r2SCAN run on FePdNi (P-6m2) finished: V/N = 12.7 Å3/atom
r2SCAN run on Tl8Ga (C2/m) finished: V/N = 28.9 Å3/atom
rVV10 run on 1T-tantalum carbosulfide finished: V/N = 16.4 Å3/atom
r²SCAN+D3(BJ) run on PdPt5AlIn (Immm) finished: V/N = 15.2 Å3/atom
PET-OMat-S (machine-learned potential) run on chalcopyrite CuInS2 (I-42d) finished: V/N = 21.7 Å3/atom [lab value: volume 21.22 Å³/atom (diffraction)]
r2SCAN run on MgLaYAl (F-43m) finished: V/N = 27.0 Å3/atom
PET-OMat-S+D3(BJ) (machine-learned potential) run on Cs2Na2LiBr5 (C2/m) finished: V/N = 32.8 Å3/atom
SevenNet-l3i5 (machine-learned potential) run on Mn3SnC (Cmcm) finished: V/N = 12.4 Å3/atom